Calculated properties

Q: What does r²SCAN give for KTiF2Br2 (P4/mmm, #123)?
A: The magnetic moment per atom is 0.17 Bohr magnetons per atom.

Task: estimate the GGA-PBEsol result for BaCu2HfS4 (I222, #23) (uniaxial strain ε = -2.4% along [100]) (remark: without LO-TO splitting).
Answer: ω_max(Γ) 377 cm-1

Q: What does SCAN give for AlB4P4Sb (Imm2, #44) (remark: doubtful: it includes the strain energy of another functional's geometry)?
A: The formation energy per atom is -0.17 eV atom⁻¹.

Q: What does MACE-MPA-0 (machine-learned potential) give for HgGa4As4S (R3m, #160) (remark: without LO-TO splitting)?
A: The ω_max(Γ) is 310 cm-1.

Task: estimate the TPSS result for Ra4SrO5 (I4/m, #87) (in the Ba4SrO5 lattice).
Answer: calculated lowest direct band-gap energy E_dir 1.849 eV

Q: What does r2SCAN+rVV10 give for MgHg2Zn2Se5 (I-4m2, #119)?
A: The calculated band gap is 0.86 eV.

Q: What does r²SCAN give for InAuAs2 (P2/m)?
A: The volume is 22.4 Å^3/atom.

Task: estimate the PBE0-1/3 result for MgPb3SnS5 (R3m, #160).
Answer: volume 24.2 Å^3/atom

Task: estimate the HSE06+D3 result for ZrTiS4Br4 (C2, #5).
Answer: maximum phonon frequency at Γ (simulation cell) 595.4 cm-1 and energy of mixing ΔE_mix (reference states: ZrS2Br2 and TiS2Br2, both in space group C2/m) 4.822 meV per atom

Task: estimate the rev-vdW-DF2 result for Rb2CdF2I2 (I4/mmm, #139).
Answer: calculated lowest direct band-gap energy E_dir 2.409 eV

Task: estimate the LDA result for Ag3GeS4 (I-42m, #121).
Answer: formation energy per atom -0.23 eV atom⁻¹

Q: What does r²SCAN give for Al5N3As2 (R3m, #160) (remark: doubtful: this method may have relaxed the cell to another structure than the given one)?
A: The volume is 14.7 Å^3/atom.

Task: estimate the OFR2 result for SrCa3Zn2 (P4mm, #99).
Answer: formation energy per atom -0.13 eV atom⁻¹

Q: What does EV93 give for Ca3Ta2O8 (R-3m, #166) (remark: doubtful)?
A: The harmonic mean of the directional hole effective masses is 2.057 m_0.

In experiments on BeLi2Cl4 (phase not stated), the formation enthalpy is -1320 kJ/mol (298 K).
Task: estimate the TM result for BeLi2Cl4 (I-42m).
Answer: formation energy per atom -1.74 eV atom⁻¹

Experimentally, unstrained TiO2 (I41/amd) has a volume of 11.37 Å³/atom (298 K, diffraction).
Task: estimate the PET-MAD-S 1.6 (machine-learned potential) result for anatase (titanium dioxide) (uniaxial strain ε = +1% along [110]).
Answer: volume 11.4 Å^3/atom